Computed values

With r²SCAN, we obtain for SrTiPt₂Zn (I-4m2) an interband ε2 (3 eV) of 15 and an interband ε2 (5 eV) of 7.4.

Calculations on TlBiMnBr₆ (P-31c) with r2SCAN+U+rVV10 shifted to the HSE06 gap yield a refractive index at 589 nm (across c) of 2.24 and a refractive index at 589 nm (along c) of 2.20.

With r²SCAN, we obtain for V₂Fe₂Au (P4/mbm) a resistivity times mean free path along worst axis of 21.8 ×10⁻¹⁶ Ω m² and a spin polarisation of current of -25 %.

With r²SCAN, we obtain for Sc₆Co₅Rh (Cmmm) an elastic constant (C44) of 56.0 GPa, an elastic constant (C55) of 56.1 GPa and an elastic constant (C66) of 76.5 GPa.

Calculations on Rb₂YPuO₆ (Fm-3m) with r2SCAN+U yield a calculated least direct gap of 2.15 eV and a calculated band gap with spin-orbit coupling of 1.76 eV.

With r²SCAN, we obtain for CuSeS (P2₁3) a field gradient Vzz (Cu) of 0.53 ×10²¹ V/m², a field gradient's asymmetry (Cu) of 0.00, a quadrupole coupling size (Cu) of 2.84 MHz, a highest NQR line (Cu) of 1.42 MHz, a field gradient Vzz (Se) of 41.9 ×10²¹ V/m² and a field gradient's asymmetry (Se) of 0.00.

Calculations on Sc₄W₂Ge₃C₃ (C2/c) with r²SCAN yield a field gradient Vzz (W) of 7.45 ×10²¹ V/m² and a field gradient's asymmetry (W) of 0.59.

With r²SCAN, we obtain for TiVWMo3 (P21/m) a resistivity times mean free path along worst axis of 12.7 ×10⁻¹⁶ Ω m².

Calculations on ZrRhPt₆ (P4/mmm) with r²SCAN yield a reflectance (450 nm) of 63 %, a reflectance (550 nm) of 64 %, a reflectance (633 nm) of 62 % and a reflectance (650 nm) of 61 %.

Calculations on Mg₃Cu₂Al₇ (R-3m) with r²SCAN yield a permittivity at 633 nm (ε1) of -30 and a permittivity at 633 nm (ε2) of 34.

Calculations on Ca2CrAsO6 (P21/m) with r2SCAN+U yield a Neel temperature of 75 K, a mean field temperature of 185 K, a Curie Weiss temperature of -144 K, a magnon bandwidth of 36 meV, a fastest magnon speed of 17 km/s and a slowest magnon speed of 5.3 km/s.

Calculations on YMgAgAu (F-43m) with r²SCAN yield a colour CIELAB (L*) of 79, a colour CIELAB (a*) of 11, a colour CIELAB (b*) of 25 and a colour CIELAB (C*) of 28.

Calculations on C₆H₄F₈N₂P₄ (P-1) with r2SCAN+rVV10 yield a mean Bader charge (C) of 0.11 e, a mean Bader charge (H) of 0.09 e, a mean Bader charge (P) of 2.34 e, a mean Bader charge (N) of -1.88 e and a mean Bader charge (F) of -0.83 e.

Calculations on YFe7Co5 (Imm2) with r²SCAN yield a plasma frequency of 4.12 eV, a rms Fermi velocity of 3.70 ×10⁵ m/s, a resistivity times mean free path of 14.6 ×10⁻¹⁶ Ω m², a lowest plasma frequency of 3.94 eV, a highest plasma frequency of 4.42 eV and a resistivity times mean free path along best axis of 12.8 ×10⁻¹⁶ Ω m².

With r2SCAN+rVV10, we obtain for Sr₂GaSnBi (Pmmn) a mean Bader basin volume (Sr) of 21.5 Å³, a mean Bader basin volume (Ga) of 25.8 Å³, a mean Bader basin volume (Sn) of 43.7 Å³ and a mean Bader basin volume (Bi) of 52.1 Å³.

Calculations on La₃Au₄In₄ (Immm) with r²SCAN yield a bulk modulus of 81 GPa.

Calculations on Y₃AuAl₃Ge₂ (P-62m) with r²SCAN yield a wavelength (dip in reflectance) of 610 nm and a reflectance (dip in reflectance) of 50 %.

Calculations on HfAuZn₂ (P4/mmm) with r²SCAN yield a resistivity times mean free path along worst axis of 15.1 ×10⁻¹⁶ Ω m².

With r²SCAN, we obtain for NbO2F (Ima2) a calculated least direct gap of 2.73 eV. In the lab, NbO2F (alloy, Pm-3m) shows a band gap of 3.1 eV (diffuse reflectance).

With r²SCAN, we obtain for PaPuVO₆ (P-31c) a sizes of spin moments (with spin-orbit coupling, Pu) of 3.66 μB, a sizes of spin moments (with spin-orbit coupling, V) of 1.33 μB and a net spin moment (with spin-orbit coupling) of 5.83 μB per formula unit.

With r²SCAN, we obtain for MgRhP (P-62m) a mean Bader basin volume (Mg) of 5.3 Å³, a mean Bader basin volume (Rh) of 18.4 Å³ and a mean Bader basin volume (P) of 20.0 Å³.

Calculations on ordered LiIn₀.₅Ga₀.₅S₂ (I-4) with r²SCAN yield a hole mass (in the ab plane) of 1.2 m_e and a hole mass (along c) of 1.1 m_e.

Calculations on La₂MgRh₄Ga₃ (P-4m2) with r²SCAN yield a unscreened plasma energy of free electrons of 3.40 eV, a least unscreened plasma energy over polarisations of 3.03 eV, a lowest plasmon of 12.91 eV, a sunlight absorbed by an opaque piece of 41 %, a daylight through a 10 nm film of 21 % and a width of hyperbolic range of 0.00 eV.

With r2SCAN+rVV10, we obtain for CsCuCl₂ (R-3m) a volume of 45.0 Å³/atom.